First-principles data

DFT-r2SCAN predicts that Bi2IrO6 in No. 136 has a flatness of the equilibrium shape of 1, a share of the equilibrium shape on its main form of face of 51 %, a mean surface energy of the equilibrium shape of 0.51 J/m² and a share of the equilibrium shape on {001} of 5 %. DFT-r2SCAN predicts that Ca8Ge11MoO32 in No. 5 (remark: the magnetic order is undecided) has a largest atomic moment of 1.02 μB, a magnetisation of 0.04 T and a lead of parallel spins over the best other order of 0.0 meV per magnetic atom. DFT-r2SCAN predicts that Pb5Hf4ZrO15 in No. 161 has a bulk modulus of 92 GPa. DFT-r2SCAN gives YHfN in No. 166 a volume of 17.9 Å³/atom. DFT-r2SCAN gives Pt4Cu3Au12 in No. 146 a shear modulus of 31 GPa and a Young's modulus of 87 GPa. r2SCAN+rVV10 gives In4ZrSe2S6 in No. 160 a density of 4.75 g/cm³, an energy above competing phases of 35 meV/atom and a cohesive energy of 4.06 eV/atom. DFT-HSE06 gives CuAlSi2P4 in No. 82 a calculated least direct gap of 1.62 eV. DFT-HSE06 predicts that PdF2 in Pbca has a volume of 15.9 Å³/atom. In experiments on PdF2 (P42/mnm), the volume is 13.87 Å³/atom (diffraction).